DFT results

Compound & Symmetry & System & experiment & Method & Remark & Result \\
\hline
monoclinic LaNb₂O₆(0 1 0) slab & C2/m, monoclinic & thickness t = 8.1 Å & - & GGA-PBEsol & - & IP 4.05 eV \\
rhombohedral Ir₂CoGa₄ & R3̄m, rhombohedral & Rh-on-Ir substitution, 1 in every 8 substituted & - & r²SCAN & - & DOS near EF (about ±0.4 eV) 0.524 states/eV per atom \\
ZrSSe & Pmn21 & - & ZrSSe (alloy, P-3m1): band gap 1.32 eV (optical absorption) & HSE06+D3 & - & calculated Eg 1.43 eV \\
tetragonal Au₉AgIn₂ & P4/mmm, tetragonal & Pd-on-Au substitution (site 2 of 4), 1 in every 18 substituted & - & r²SCAN+rVV10 & doubtful: it includes the strain energy of another functional's geometry & ΔE_sub -0.82 eV \\
trigonal Pt₅S₂Se₃Te₅ & P3m1, trigonal & neutral Se on the Pt site (site 2 of 5), 60-atom supercell & - & r²SCAN+D3(BJ) & - & DOS near EF (about ±0.4 eV) 0.281 states/eV per atom \\
P4N6O & Pnnm & (010) surface, 3.4 Å film & - & AM05 & doubtful: it includes the strain energy of another functional's geometry & surface energy σ 1.41 J/m2 \\
CdHg3S4 & Pm-3m & - & - & GGA-PBEsol & doubtful: the cell and its end members may not have kept one structure & CdS–HgS mixing energy (Fm3̄m endmembers as reference) 4.371 meV/atom \\
rocksalt SnSe & - & Ti-on-Sn substitution, 1 in every 16 substituted & - & MACE-MPA-0 (machine-learned potential) & - & ΔE_sub -0.84 eV \\
orthorhombic Mo₂Si₃C₅ & Imm2, orthorhombic & - & - & r²SCAN & - & formation energy per atom 0.25 eV atom⁻¹ \\
trigonal BiSb₂Te₃ & P3̄m1, trigonal & I-on-Te substitution (next to 3 Sb), 1 in every 18 substituted & - & PET-OMAD-S+D3(BJ) (machine-learned potential) & - & ΔE_sub -0.21 eV \\
tetragonal TiTa₅Pt₂ & P4̄m2, tetragonal & neutral Ta on the Ti site, 32-atom supercell & - & HSE03 & - & DOS near EF (about ±0.4 eV) 0.715 states/eV per atom \\
rhombohedral InGa₂AlO₆ & R3̄, rhombohedral & - & - & SevenNet-l3i5 (machine-learned potential) & - & K0 164 GPa \\
KGdTe4 & P4/nbm & (100) surface, 10.1 Å film & - & HSE12s & - & calculated Eg 1.42 eV \\
monoclinic CdSnZnO₃(0 1 0) slab & P2₁/m, monoclinic & thickness t = 4.4 Å & - & TM & - & electron affinity χ 3.97 eV \\
monoclinic Li₂MnBr₅ & Cm, monoclinic & Cd-on-Mn substitution, 1 in every 4 substituted & - & r²SCAN & - & calculated widest DOS gap near the Fermi level EF 0.475 eV; calculated HOMO-LUMO gap 0.250 eV \\
NiCu2Al & I4/mmm & (100) surface, 3.5 Å film & - & AM05 & doubtful: it includes the strain energy of another functional's geometry & surface energy σ 2.34 J/m2 \\